DFT results

- K3MoO5 (P4/nmm), (101) surface plane, on: anion: r²SCAN+U ΔE_H* (anion site) -2.68 eV
- V6TcRh (I4/mmm), (213) surface plane: DFT-r2SCAN surface energy σ 3.28 J m-2
- CaRu2Ge2 (I4/mmm): DFT-r2SCAN shear elastic modulus 56 GPa, elastic modulus 144 GPa
- Sr5V3O13 (P63/m): DFT-HSE06 theoretical band gap 3.50 eV
- Ba3Ca2As2Te2 (R-3m): DFT-HSE06 theoretical Eg^dir 2.29 eV, bandgap calculated with spin–orbit coupling (SOC) 1.98 eV
- Ag15Cd8ZnGe7BSe32 (P1), (001) surface plane: DFT-PBEsol surface energy σ 0.27 J m-2
- SrAg2GeS4 (I222): HSE06+D3 magnetic moment per atom 0.00 μB per atom
- Li2SrRuSi (P4/nmm): DFT-r2SCAN mass per unit volume 3.32 g/cm³, energy above the convex hull of competing phases 13 meV per atom, cohesion energy 3.56 eV/atom, total density of states (TDOS) at EF 0.40 per eV per atom
- HgCdSeS (R3m): DFT-HSE06 theoretical Eg^dir 0.69 eV
- CsRbIn2Te4 (P4/nbm): r²SCAN+rVV10 shear elastic modulus 12 GPa, elastic modulus 30 GPa
- Cr5O12 (Pbcn), pH: 7: a Pourbaix diagram (r²SCAN+U, with tabulated energies of ions and oxides) thermodynamic driving force for aqueous decomposition at pH 7 and a potential of 1.23 V 0.18 eV/atom, atomic fraction lost to dissolution or gas evolution at pH 7 and 1.23 V (excluding O and H) 100 %, volume ratio of oxygen-containing solid products to the parent phase at pH 7 and 1.23 V 0.0
- Cu7Si6O18 (R3): DFT-r2SCAN shear elastic modulus 34 GPa, elastic modulus 89 GPa